zinc-blende InP (F-43m) by SevenNet-0+D3(BJ) (machine-learned potential) -> V/N 25.5 Å^3/atom; vs observed: volume = 25.03 Å³/atom (diffraction)